DFT-HSE06 run on Cs₂TiF₂Br₂Cl₂ (Fmmm) (remark: doubtful: two programs disagree under PBEsol) finished: a-axis lattice constant = 10.30 angstrom, lattice parameter c = 10.83 angstrom
r2SCAN+D3(BJ) run on VPt₂S₂Se₄ (P3m1), no spin finished: a-axis lattice constant = 3.550 angstrom, lattice parameter c = 16.75 angstrom, density = 7.460 g/cm^3, ⟨dNN⟩ = 2.463 angstrom
DFT-r2SCAN run on Mg2PtAl (P63/mmc) finished: a-axis lattice constant = 4.368 angstrom, lattice parameter c = 8.562 angstrom, density = 6.353 g/cm^3, ⟨dNN⟩ = 2.679 angstrom
DFT-PBEsol run on Ti2FeIr (P4/mmm) finished: a-axis lattice constant = 2.977 angstrom, lattice parameter c = 6.115 angstrom, density = 10.53 g/cm^3, ⟨dNN⟩ = 2.573 angstrom
DFT-r2SCAN run on Y₂Pt₄PbGa (P3̄m1) finished: a-axis lattice constant = 4.489 angstrom, lattice parameter c = 9.161 angstrom, density = 12.83 g/cm^3, ⟨dNN⟩ = 2.780 angstrom
DFT-r2SCAN run on Pt₆Ni₅Si (Cmmm) finished: a-axis lattice constant = 3.866 angstrom, unit cell dimension b = 11.60 angstrom, lattice parameter c = 7.029 angstrom, density = 15.72 g/cm^3, ⟨dNN⟩ = 2.575 angstrom
DFT-r2SCAN run on Ti₃Nb₂Mo₂ (C2/m) finished: a-axis lattice constant = 10.13 angstrom, unit cell dimension b = 3.224 angstrom, lattice parameter c = 7.277 angstrom, density = 7.399 g/cm^3, ⟨dNN⟩ = 2.726 angstrom, β (conventional cell) = 100.2 degrees
DFT-HSE06 run on Mg₂Pb₃S₃Se₂ (Imm2), at 8 GPa finished: a-axis lattice constant = 3.880 angstrom, unit cell dimension b = 5.629 angstrom, lattice parameter c = 19.89 angstrom, density = 7.067 g/cm^3, ⟨dNN⟩ = 2.678 angstrom, shortest Se–neighbor distance in the first coordination shell = 2.749 angstrom
DFT-PBEsol run on Ti₂NbCu₆Al₃ (P4/mmm), -0.5% biaxial strain in the (001) plane finished: a-axis lattice constant = 2.827 angstrom, lattice parameter c = 20.11 angstrom, density = 6.727 g/cm^3, ⟨dNN⟩ = 2.566 angstrom, shortest Ti–neighbor distance in the first coordination shell = 2.672 angstrom, distance from Ti to its farthest first-shell neighbor = 2.827 angstrom
DFT-r2SCAN run on NiAgCuAl (Pmmm), +1% biaxial strain in the (001) plane finished: a-axis lattice constant = 3.552 angstrom, unit cell dimension b = 3.821 angstrom, lattice parameter c = 3.908 angstrom, density = 8.049 g/cm^3, ⟨dNN⟩ = 2.608 angstrom, shortest Ni–neighbor distance in the first coordination shell = 2.608 angstrom
DFT-PBEsol run on MnCu₄S₅ (I4̄), +2% biaxial strain in the (001) plane finished: a-axis lattice constant = 8.279 angstrom, lattice parameter c = 4.994 angstrom, density = 4.555 g/cm^3, ⟨dNN⟩ = 2.179 angstrom, shortest S–neighbor distance in the first coordination shell = 2.132 angstrom, distance from S to its farthest first-shell neighbor = 2.272 angstrom
DFT-r2SCAN run on TaNbN₂ (P3m1) finished: a-axis lattice constant = 3.156 angstrom, lattice parameter c = 12.11 angstrom, density = 9.596 g/cm^3, ⟨dNN⟩ = 1.972 angstrom
DFT-r2SCAN run on YLu₅Ru₄Ni₂ (I4/mmm) finished: a-axis lattice constant = 4.720 angstrom, lattice parameter c = 19.62 angstrom, density = 11.29 g/cm^3, ⟨dNN⟩ = 2.845 angstrom, shortest Lu–neighbor distance in the first coordination shell = 2.820 angstrom, distance from Lu to its farthest first-shell neighbor = 3.337 angstrom
HSE06+D3 run on C₆H₁₁NO₅ (P1) finished: a-axis lattice constant = 5.360 angstrom, unit cell dimension b = 5.775 angstrom, lattice parameter c = 6.527 angstrom, density = 1.611 g/cm^3, ⟨dNN⟩ = 1.078 angstrom, shortest N–neighbor distance in the first coordination shell = 1.037 angstrom
DFT-r2SCAN run on Ti₃Cu₄SiGe (P6̄) finished: a-axis lattice constant = 6.116 angstrom, lattice parameter c = 3.828 angstrom, density = 6.676 g/cm^3, ⟨dNN⟩ = 2.418 angstrom
DFT-r2SCAN run on CdAsP (C2), at 0.5 GPa finished: a-axis lattice constant = 7.382 angstrom, unit cell dimension b = 5.671 angstrom, lattice parameter c = 6.384 angstrom, density = 5.681 g/cm^3, ⟨dNN⟩ = 2.495 angstrom, shortest Cd–neighbor distance in the first coordination shell = 2.849 angstrom
DFT-HSE06 run on Ag₆Ge₂O₇ (P2₁), -2% uniaxial strain along [001] finished: a-axis lattice constant = 5.521 angstrom, unit cell dimension b = 10.09 angstrom, lattice parameter c = 16.18 angstrom, density = 6.666 g/cm^3, ⟨dNN⟩ = 1.934 angstrom, shortest Ge–neighbor distance in the first coordination shell = 1.734 angstrom; vs observed: Ag6Ge2O7 (P21): a = 5.371, b = 9.983, c = 16.225 Å (crystal structure determination, on the paper's own axes)
DFT-r2SCAN run on rock-salt SnTe (Fm-3m), +1% uniaxial strain along [111] finished: a-axis lattice constant = 6.383 angstrom, density = 6.292 g/cm^3, ⟨dNN⟩ = 3.191 angstrom, shortest Te–neighbor distance in the first coordination shell = 3.191 angstrom, distance from Te to its farthest first-shell neighbor = 3.191 angstrom, mean ε_trans = -0.333 %; vs observed: unstrained SnTe (B1, Fm-3m): a = 6.315 Å; unstrained SnTe (cubic, Fm-3m): density = 6.445 g/cm³ (298 K)
DFT-r2SCAN run on ScZnGaO₄ (R3m), +1.2% biaxial strain in the (0001) plane finished: a-axis lattice constant = 3.321 angstrom, lattice parameter c = 25.28 angstrom, density = 5.035 g/cm^3, ⟨dNN⟩ = 1.973 angstrom, shortest Sc–neighbor distance in the first coordination shell = 2.151 angstrom, distance from Sc to its farthest first-shell neighbor = 2.162 angstrom
DFT-r2SCAN run on Sr2IrO4 (P4/mmm) finished: a-axis lattice constant = 5.831 angstrom, lattice parameter c = 3.391 angstrom, density = 6.212 g/cm^3, ⟨dNN⟩ = 2.130 angstrom, shortest Ir–neighbor distance in the first coordination shell = 1.913 angstrom, distance from Ir to its farthest first-shell neighbor = 1.913 angstrom
DFT-HSE06 run on Ca₄MgCdP₂As₂ (Cm), +0.5% biaxial strain in the (001) plane finished: a-axis lattice constant = 16.12 angstrom, unit cell dimension b = 4.253 angstrom, lattice parameter c = 7.253 angstrom, density = 3.399 g/cm^3, ⟨dNN⟩ = 2.732 angstrom, shortest P–neighbor distance in the first coordination shell = 2.538 angstrom
DFT-r2SCAN run on ZnGaNO (Pca21), -1.5% uniaxial strain along [100] finished: a-axis lattice constant = 5.490 angstrom, unit cell dimension b = 6.465 angstrom, lattice parameter c = 5.230 angstrom, density = 5.908 g/cm^3, ⟨dNN⟩ = 1.932 angstrom, shortest Ga–neighbor distance in the first coordination shell = 1.914 angstrom
DFT-r2SCAN run on Ni₂Cu₄Al₉ (P3̄m1), at 15 GPa finished: a-axis lattice constant = 3.952 angstrom, lattice parameter c = 14.25 angstrom, density = 5.293 g/cm^3, ⟨dNN⟩ = 2.349 angstrom, shortest Ni–neighbor distance in the first coordination shell = 2.333 angstrom, distance from Ni to its farthest first-shell neighbor = 2.671 angstrom
DFT-HSE06 run on Li₂AgAsI₆ (R3̄), at 6 GPa finished: a-axis lattice constant = 6.885 angstrom, lattice parameter c = 19.44 angstrom, density = 5.981 g/cm^3, ⟨dNN⟩ = 2.796 angstrom, shortest I–neighbor distance in the first coordination shell = 2.781 angstrom, distance from I to its farthest first-shell neighbor = 2.899 angstrom